Calculated properties

AgBiAsI in R3m
functional: HSE06
calculated maximum bandgap in the neighbourhood of the Fermi energy: 0.517 eV
calculated highest occupied to lowest unoccupied eigenvalue gap: 0.517 eV

alpha-silicon nitride in P31c, C on the N site (C_N) (site 2 of 4), 1 out of 16
functional: SCAN
remark: doubtful: the moment doesn't fit the electron count, so bands are partly filled on this k-mesh
calculated maximum bandgap in the neighbourhood of the Fermi energy: 3.048 eV
calculated highest occupied to lowest unoccupied eigenvalue gap: 0.000 eV
lab value: undoped Si3N4 (P31c): optical gap = 5.6 eV (powder, diffuse reflectance edge)

orthorhombic Ba₂ZrTiO₆ in Amm2
functional: AM05
calculated maximum bandgap in the neighbourhood of the Fermi energy: 2.776 eV
calculated highest occupied to lowest unoccupied eigenvalue gap: 2.776 eV
lab value: Ba2ZrTiO6 (alloy, Pm-3m): band gap = 3.3 eV (diffuse reflectance)

rhombohedral ordered SnS₁.₂₅Se₀.₇₅ in R3m, Nb on the Sn site (Nb_Sn) (next to 3 S and 3 Se), 1 out of 8
functional: HSE06
calculated maximum bandgap in the neighbourhood of the Fermi energy: 0.468 eV
calculated highest occupied to lowest unoccupied eigenvalue gap: 0.297 eV
total magnetization of the cell: 1 μ_B
largest local spin magnetic moment μ_spin: 0.665 μ_B
lab value: undoped SnS1.25Se0.75 (alloy, P-3m1): optical gap = 1.71 eV (300 K, piezoreflectance)

GaTaC2 in R3m, neutral Ga-on-Ta antisite, 28-atom cell
functional: GGA-PBEsol
calculated maximum bandgap in the neighbourhood of the Fermi energy: 0.924 eV
calculated highest occupied to lowest unoccupied eigenvalue gap: 0.000 eV

monoclinic Na₄SiGeO₆ in Cm, neutral O vacancy (V_O) (site 3 of 8), 24 atoms per supercell
functional: HSE06
calculated maximum bandgap in the neighbourhood of the Fermi energy: 4.942 eV
calculated highest occupied to lowest unoccupied eigenvalue gap: 4.942 eV

orthorhombic ordered Hf₀.₇₅Zr₀.₂₅O₂ in Pmm2
functional: GGA-PBE
calculated maximum bandgap in the neighbourhood of the Fermi energy: 4.391 eV
calculated highest occupied to lowest unoccupied eigenvalue gap: 4.391 eV

MoSeTe in P-3m1, neutral Te-on-Se antisite, under +1.2% of biaxial strain in the (0001) plane (on the ordered crystal's own axes), 24-atom cell
functional: rev-vdW-DF2
calculated maximum bandgap in the neighbourhood of the Fermi energy: 0.398 eV
calculated highest occupied to lowest unoccupied eigenvalue gap: 0.398 eV

monoclinic GeSiN₂O in Cm
functional: r²SCAN
calculated maximum bandgap in the neighbourhood of the Fermi energy: 4.349 eV
calculated highest occupied to lowest unoccupied eigenvalue gap: 4.349 eV

hexagonal ordered Sn₀.₅Si₀.₅C in P6₃mc
functional: PBE0
calculated maximum bandgap in the neighbourhood of the Fermi energy: 3.155 eV
calculated highest occupied to lowest unoccupied eigenvalue gap: 3.155 eV

trigonal ordered In₀.₇₅Ga₀.₂₅Te in P3m1, neutral In vacancy (V_In) (site 1 of 3), 32 atoms per supercell
functional: r2SCAN+D4
calculated maximum bandgap in the neighbourhood of the Fermi energy: 0.410 eV
calculated highest occupied to lowest unoccupied eigenvalue gap: 0.000 eV

monoclinic Mn₃NiF₈ in P2/m, neutral Ni on the Mn site (Ni_Mn) (site 2 of 2), 24 atoms per supercell
functional: GGA-PBE
calculated maximum bandgap in the neighbourhood of the Fermi energy: 0.974 eV
calculated highest occupied to lowest unoccupied eigenvalue gap: 0.974 eV